Simulation summary

crystal & symmetry & case & functional & result & observed \\
\hline
BaAu3Ge & C2/m, #12 & Al incorporated on the Ge sublattice, 1/6 substitution & PBEsol & length of lattice vector a 9.182 Å; b lattice parameter 9.114 Å; unit-cell parameter c 5.430 Å; avg. dopant–NN distance (5 neighbors) 2.547 Å; atomic volume change ΔΩ/Ω_0 0.212 % & - \\
La2Pt3InGa4 & C222, #21 & Pb incorporated on the Ga sublattice (site 1 of 3), 1/12 substitution & r2SCAN & length of lattice vector a 6.205 Å; b lattice parameter 6.197 Å; unit-cell parameter c 10.76 Å; avg. dopant–NN distance (4 neighbors) 2.730 Å; atomic volume change ΔΩ/Ω_0 1.907 % & - \\
ZnGa3Al12 & P4/mmm, #123 & - & r2SCAN & length of lattice vector a 3.947 Å; unit-cell parameter c 16.48 Å & - \\
Mg2SeI2 & P-3m1, #164 & - & r²SCAN+D3(BJ) & length of lattice vector a 4.010 Å; unit-cell parameter c 10.11 Å; ρ 4.500 g/cm^3; avg. NN distance r_NN 2.820 Å; mean separation ⟨d⟩ between iodine and its 3 closest neighbors 2.879 Å & - \\
MgVGe & P4/nmm, #129 & - & PBEsol & length of lattice vector a 3.805 Å; unit-cell parameter c 6.787 Å; ρ 4.998 g/cm^3; avg. NN distance r_NN 2.624 Å; smallest interatomic separation 2.556 Å & - \\
chalcopyrite ZnGeAs2 & I-42d & Si substituting for Ge, 1 in 10 & r2SCAN & length of lattice vector a 5.665 Å; unit-cell parameter c 11.17 Å; avg. dopant–NN distance (4 neighbors) 2.373 Å; atomic volume change ΔΩ/Ω_0 -0.484 % & - \\
LaScTl2Se4 & P2/m, #10 & - & r2SCAN & length of lattice vector a 7.274 Å; b lattice parameter 4.189 Å; unit-cell parameter c 8.058 Å & - \\
CsK3Au2Sb2 & Pm, #6 & - & r2SCAN & length of lattice vector a 6.378 Å; b lattice parameter 6.791 Å; unit-cell parameter c 7.073 Å & - \\
AgInTe2 & P-4m2, #115 & Si incorporated on the In sublattice, 1/8 substitution & r2SCAN & length of lattice vector a 4.548 Å; unit-cell parameter c 6.523 Å; avg. dopant–NN distance (4 neighbors) 2.600 Å; atomic volume change ΔΩ/Ω_0 -0.898 % & - \\
IrSnSe & P2_1/c, #14 & - & r2SCAN & length of lattice vector a 6.439 Å; b lattice parameter 6.377 Å; unit-cell parameter c 6.473 Å; ρ 10.59 g/cm^3; avg. NN distance r_NN 2.524 Å; β (conventional cell) 113.1 ° & - \\
Ti2Mo6CN3 & C2, #5 & O incorporated on the N sublattice (next to 6 Mo), 1/9 substitution & r2SCAN & length of lattice vector a 6.011 Å; b lattice parameter 7.939 Å; unit-cell parameter c 6.040 Å; avg. dopant–NN distance (6 neighbors) 2.179 Å; atomic volume change ΔΩ/Ω_0 0.140 % & - \\
X2 phase Y2SiO5 & - & - & r2SCAN & length of lattice vector a 14.44 Å; b lattice parameter 6.741 Å; unit-cell parameter c 10.43 Å; β (conventional cell) 122.2 ° & a = 14.406, b = 6.728, c = 10.421 Å (diffraction, on the paper's own axes) \\
pyrite-type PbO2 & - & Mg incorporated on the Pb sublattice, doped with 12.5% magnesium & r2SCAN & length of lattice vector a 5.336 Å; avg. dopant–NN distance (6 neighbors) 2.136 Å; atomic volume change ΔΩ/Ω_0 -1.705 % & - \\
Yb2CdS4 & I4_1/amd, #141 & - & r2SCAN & length of lattice vector a 7.864 Å; unit-cell parameter c 11.12 Å & - \\
D022 TaAl3 & I4/mmm, #139 & Ti incorporated on the Al sublattice (site 1 of 2), doped with 2.08% titanium & r2SCAN & length of lattice vector a 3.846 Å; unit-cell parameter c 8.488 Å; avg. dopant–NN distance (12 neighbors) 2.827 Å; atomic volume change ΔΩ/Ω_0 0.361 % & - \\
Ta4Ir & I4/m, #87 & - & r2SCAN & length of lattice vector a 7.183 Å; unit-cell parameter c 3.326 Å & - \\
Ga8N3P3Sb2 & Cm & - & r2SCAN & length of lattice vector a 24.75 Å; b lattice parameter 3.698 Å; unit-cell parameter c 7.016 Å; β (conventional cell) 105.6 ° & - \\
HfCl2Br2 & P2/c, #13 & Se incorporated on the Br sublattice, 1/12 substitution & r²SCAN+D3(BJ) & length of lattice vector a 6.345 Å; b lattice parameter 7.989 Å; unit-cell parameter c 6.202 Å; avg. dopant–NN distance 2.496 Å; atomic volume change ΔΩ/Ω_0 0.099 % & - \\
β-W-type Nb3In & - & Na incorporated on the In sublattice, 1/8 substitution & r2SCAN & length of lattice vector a 5.309 Å; avg. dopant–NN distance (12 neighbors) 3.007 Å; atomic volume change ΔΩ/Ω_0 0.158 % & - \\
Hf2Ti4In2C & I4/mmm, #139 & - & r2SCAN & length of lattice vector a 6.231 Å; unit-cell parameter c 8.147 Å; ρ 8.297 g/cm^3; avg. NN distance r_NN 2.340 Å; smallest interatomic separation 2.107 Å & - \\
LaPd4B & P6/mmm, #191 & - & r2SCAN & length of lattice vector a 5.478 Å; unit-cell parameter c 7.640 Å & - \\
A15 Mo3Al & - & Si incorporated on the Al sublattice, 1/8 substitution & r2SCAN & length of lattice vector a 4.939 Å; avg. dopant–NN distance (12 neighbors) 2.743 Å; atomic volume change ΔΩ/Ω_0 -0.442 % & - \\
Nb3WSi2C6 & P3m1, #156 & Ga incorporated on the Si sublattice (site 1 of 2), 1/6 substitution & r2SCAN & length of lattice vector a 3.258 Å; unit-cell parameter c 16.75 Å; avg. dopant–NN distance (4 neighbors) 2.114 Å; atomic volume change ΔΩ/Ω_0 0.941 % & - \\
RuCo2 & Immm, #71 & - & r2SCAN & length of lattice vector a 2.536 Å; b lattice parameter 3.536 Å; unit-cell parameter c 7.491 Å; ρ 10.82 g/cm^3; avg. NN distance r_NN 2.495 Å; mean separation ⟨d⟩ between cobalt and its 12 closest neighbors 2.511 Å & - \\